First-principles data

trigonal La<sub>3</sub>AlGa<sub>4</sub>SnO<sub>14</sub> (P3) | HSE06 | calculated band gap: 5.37 eV
full-Heusler TiRu<sub>2</sub>Si(110) surface, 18.9 Å thick | r2SCAN | calculated band gap: 0.00 eV [expt.: bulk TiRu2Si (Fm-3m): band gap = 0.24 eV (polycrystal)]
cubic LaYRuCu intermetallic (F-43m), (110) surface, 7.3 Å thick | HSE06 | calculated band gap: 0.00 eV
rhombohedral Sc<sub>4</sub>Si<sub>3</sub>GeO<sub>14</sub> (R-3m) | r2SCAN | calculated band gap: 4.12 eV
CsCl-type DyCd | LDA+U | calculated band gap: 0.00 eV
rhombohedral ordered InP<sub>0.6</sub>As<sub>0.4</sub>(11-20) surface (R-3m), 7.8 Å thick | BEEF-vdW | calculated band gap: 0.00 eV [expt.: InP0.6As0.4 (alloy, F-43m): band gap = 0.93 eV (film, 4 K, photoluminescence)]
LaIr4Ge6, (001) film, about 9 Å thick (on the ordered crystal's own axes), with Si for the outermost Ge | r2SCAN | calculated band gap: 0.00 eV
orthorhombic cesium copper selenide (CsCu<sub>5</sub>Se<sub>3</sub>) (Pmma) | r2SCAN | calculated band gap: 0.38 eV [expt.: band gap = 1.4 eV (optical absorption)]
K2In2I5Br (P1) | HISS+SOC | calculated band gap: 1.55 eV
orthorhombic Na<sub>2</sub>UO<sub>4</sub> (sodium monouranate) (Pbam), (100) surface, 8.5 Å thick | HISS+SOC | calculated band gap: 4.14 eV
monoclinic NaNiO<sub>2</sub> (sodium nickelate) (P2<sub>1</sub>/c), (010) surface, 9.0 Å thick | PBEsol+DMFT | calculated band gap: 0.34 eV
Y3Cu2Al (P4/mmm) | HSE06 | calculated band gap: 0.00 eV
tetragonal CuAsO<sub>4</sub>(110) surface (I4<sub>1</sub>md), 9.0 Å thick | r2SCAN | calculated band gap: 0.20 eV
monoclinic Sn<sub>3</sub>Ge<sub>2</sub>S<sub>2</sub>Se<sub>8</sub> (Cm), two-dimensional (2D) nanosheet, 1 layer thick | HSE06+D3 | calculated band gap: 1.12 eV
tetragonal Y<sub>3</sub>ScAl<sub>4</sub> intermetallic (P4/mmm), (110) surface, 12.4 Å thick | AM05 | calculated band gap: 0.00 eV
tetragonal YTi<sub>2</sub>Ga<sub>2</sub> intermetallic (I4/mmm), (100) surface, 8.0 Å thick | HSE06 | calculated band gap: 0.00 eV
monoclinic CsSnCl3 (P21/c), (001) surface, 7.7 Å film | PBEsol | calculated band gap: 2.76 eV [expt.: CsSnCl3 (P21/c): optical gap = 3.33 eV (at room temperature, by UV-visible absorption spectroscopy, on a powder)]
CrB-type tantalum monoboride | r2SCAN | calculated band gap: 0.00 eV [expt.: band gap = 0 eV (a metal, no gap)]
MnRuNiAl (F-43m), (110) surface, 6.2 Å film | SOGGA | calculated band gap: 0.00 eV
rhombohedral GeI<sub>2</sub> (germanium diiodide) (R-3m), two-dimensional (2D) nanosheet, 3-layer slab | HSE06 | calculated band gap: 2.66 eV [expt.: bulk GeI2 (P-3m1): band gap = 2.59 eV (optical measurement)]
orthorhombic Mn<sub>2</sub>B (dimanganese boride) (Fddd), (010) surface, 5.3 Å thick | r²SCAN+rVV10 | calculated band gap: 0.00 eV [expt.: bulk Mn2B (phase not stated): band gap = 0 eV (a metal, no gap)]
orthorhombic HfSnGe<sub>2</sub>O<sub>8</sub>(100) surface (Cmmm), 9.7 Å thick | HSE06 | calculated band gap: 2.46 eV
orthorhombic cobalt magnesium aluminum silicide (Co<sub>6</sub>Mg<sub>3</sub>AlSi<sub>2</sub>) (Immm) | WC | calculated band gap: 0.00 eV
cubic HfPtCuIn intermetallic (F-43m), (110) surface, 9.1 Å thick | TM | calculated band gap: 0.00 eV